1. SrPdSb3 (I4mm): PET-OMat-S (machine-learned potential) formation energy -0.5 eV/atom
2. NiAs-type TiTe (P63/mmc), at 4.5 GPa: LDA volume 19 Å³/atom [observed: TiTe (P63/mmc) at ambient pressure: volume 20.34 Å³/atom (diffraction)]
3. Pb3SnS4 (P4/mmm), Pm-3m order: r2SCAN volume 26 Å³/atom
4. La4Zn2Al (R-3m): r2SCAN lattice constant a 5.253 Å, lattice constant c 25.43 Å, density 5.848 g/cm³, mean distance to the nearest neighbour 3.162 Å
5. VGe2 (Pnma): HSE06 calculated band gap 0.0 eV
6. Pt3Si4 (C2/m): OFR2 calculated band gap 0.0 eV
7. monoclinic AlNbO4 (C2/m): r2SCAN (remark: doubtful) hole mass (harmonic mean over directions) 2.954 m_e
8. GeSn6C (R3m), at 8 GPa: MS0 density of states within about 0.2 eV of the Fermi level 0.305 states/eV per atom
9. GaBP2 (P3m1): PBEsol shear modulus (Hill average) 71.55 GPa, Young's modulus (Hill average) 176.3 GPa, elastic constant C11 195.1 GPa, elastic constant C12 67.73 GPa, elastic constant C13 41.38 GPa, elastic constant C33 306.6 GPa
10. LiIn2Te3I (Cm): HSE06 density 4.768 g/cm³, mean distance to the nearest neighbour 2.771 Å, lattice constant a 14.85 Å, lattice constant b 4.436 Å, lattice constant c 7.979 Å, β of the conventional cell 98.67 °
11. CsLiSe (Cmcm): r2SCAN hole mass (harmonic mean over directions) 1.360 m_e
12. WB4 (Immm), +1.12% shear strain between [100] and [010]: LDA calculated band gap 0.0 eV